First-principles data

Ti<sub>2</sub>NiS<sub>4</sub> [C2/m] by PBEsol+SOC -> density of states within about 0.4 eV of the Fermi energy 0.446 states/eV per atom
FeGdGe<sub>2</sub> [Cmcm] by DFT (PBEsol) -> net magnetic moment μ 1.85 μB/atom
C<sub>7</sub>H<sub>13</sub>ClN<sub>2</sub>O<sub>5</sub> [P2<sub>1</sub>/c], sheared by +1.2% between the [001] and [010] axes by HSE06+D3(BJ) (remark: doubtful: the cell isn't fully relaxed) -> conduction-band effective mass 3.71 mₑ
Cs2RbIrF6 [I4/m] by PET-OMat-S (machine-learned potential) -> bulk modulus 33 GPa
SnLu<sub>2</sub>O [P4/nmm], ε_[110] = +1.5%, uniaxial by SevenNet-l3i5 (machine-learned potential) -> strain energy 2.225 meV per atom, uniaxial normal stress (compression negative) 2.306 GPa
ZnO [R3m], (10-10)-plane biaxial strain: -2% by r2SCAN meta-GGA -> volume per atom 11.7 Å³/atom [measured: unstrained ZnO (P63mc): volume = 11.90 Å³/atom (293 K, diffraction)]
AsOF [P2<sub>1</sub>], (010)-plane biaxial strain: +0.5% by AK13 -> hole conductivity effective mass (directional harmonic mean) 2.141 mₑ
RhAu3Cu4 [I4/mmm] by r2SCAN meta-GGA -> volume per atom 14.0 Å³/atom
PtCo<sub>4</sub>Nb [F-43m] by DFT (PBEsol) -> lowest Γ-point phonon frequency excluding acoustic modes (imaginary reported as negative) 81.64 cm⁻¹
YB<sub>6</sub> [Pm-3m], ε_[111] = +1%, uniaxial by PBEsol+SOC -> density of states within about 0.2 eV of the Fermi energy 0.123 states/eV per atom
NiPt<sub>3</sub>Mo [C2/c] by r2SCAN meta-GGA -> formation enthalpy -0.24 eV/atom
AuK<sub>2</sub> [P6/mmm] by HSE06 hybrid DFT -> density of states within about 0.2 eV of the Fermi energy 0.326 states/eV per atom, mean magnitude of the group velocity on the Fermi surface 7.704 10⁵ m/s, single-crystal elastic constant C11 12.50 GPa, single-crystal elastic constant C12 19.13 GPa, single-crystal elastic constant C13 2.13 GPa, single-crystal elastic constant C33 25.08 GPa
GaAuLa [P6<sub>3</sub>/mmc] by DFT (PBEsol) -> formation enthalpy -0.78 eV/atom
Co<sub>4</sub>Si<sub>5</sub> [I4/mmm] by SOGGA -> density of states within about 0.2 eV of the Fermi energy 0.436 states/eV per atom
Ti<sub>4</sub>Zr<sub>2</sub>GeAs<sub>2</sub> [Amm2], (001)-plane biaxial strain: +3% by r2SCAN meta-GGA -> volume per atom 18.4 Å³/atom
Rh7Sn [Fm-3m] by DFT (PBEsol) -> density of states within about 0.2 eV of the Fermi energy 1.032 states/eV per atom
Sn<sub>4</sub>Si<sub>7</sub>C [Pm], (010)-plane biaxial strain: +1% by PET-OMAD-S (machine-learned potential) -> volume per atom 22.3 Å³/atom
In<sub>2</sub>NiAg<sub>3</sub>Au<sub>2</sub> [Amm2] by MS-B86bl -> density of states within about 0.2 eV of the Fermi energy 0.369 states/eV per atom
NbW<sub>6</sub>Ta [P4/mmm] by HSE06 hybrid DFT -> calculated bandgap 0.00 eV
In<sub>2</sub>PbO<sub>4</sub> [Fd-3m] by BEEF-vdW -> single-crystal elastic constant C44 27.64 GPa, Poisson's ratio (Voigt–Reuss–Hill average) 0.393, isotropic aggregate V<sub>P</sub> 4.383 km/s, transverse sound velocity v<sub>t</sub> of the polycrystalline aggregate 1.838 km/s, Debye temperature (elastic) 245.3 K
3R-MoSe<sub>2</sub> [R3m], ε_[0001] = -2%, uniaxial by DFT-LDA -> conduction-band effective mass 0.56 mₑ [measured: MoSe2 (P63/mmc): electron mass = 0.8 m_e (monolayer)]
CrRaS<sub>2</sub> [P4/nmm] by DFT (PBEsol) -> formation enthalpy -1.25 eV/atom
IrCaO<sub>3</sub> [P6<sub>3</sub>22], (0001)-plane biaxial strain: +1% by HSE06 hybrid DFT -> density of states within about 0.2 eV of the Fermi energy 0.388 states/eV per atom, strain energy 1.708 meV per atom, mean in-plane stress σ<sub>∥</sub> (positive = tensile) 1.971 GPa
Ni<sub>7</sub>Mn [I4/mmm] by MEAM (force field) -> lowest Γ-point phonon frequency excluding acoustic modes (imaginary reported as negative) 152.0 cm⁻¹
YScOS2 [P4/nmm], on the lattice of LaScOS2 by DFT (PBEsol) -> average distance from each atom to its closest neighbor 2.379 Å, ⟨d⟩ from the Y site to its 4 NNs 2.229 Å
NbIrSi [Imma] by optB88-vdW -> density of states within about 0.2 eV of the Fermi energy 0.543 states/eV per atom
C<sub>22</sub>H<sub>16</sub>N<sub>2</sub> [P2<sub>1</sub>/c], under an applied pressure of 2 GPa by r2SCAN+D3(BJ) -> calculated minimum direct band gap 2.033 eV
Zn<sub>2</sub>CdSTe<sub>2</sub> [C222], (001)-plane biaxial strain: +2% by r2SCAN meta-GGA -> volume per atom 25.3 Å³/atom
NiPt<sub>6</sub>FeMn [Fmm2] by HSE06 hybrid DFT (remark: doubtful: it includes the strain energy of another functional's geometry) -> formation enthalpy -0.46 eV/atom
Fe6AlSnC2 [Fm-3m] by HSE06 hybrid DFT -> calculated bandgap 0.00 eV
Pb<sub>4</sub>CdS<sub>4</sub>Se [R3m], lattice parameters set to MgPb<sub>4</sub>S<sub>4</sub>Se values by WC -> calculated minimum direct band gap 0.500 eV
Ag<sub>3</sub>Zn<sub>3</sub>La<sub>2</sub>Sr [P-62m] by PET-OMat-S (machine-learned potential) -> bulk modulus 45 GPa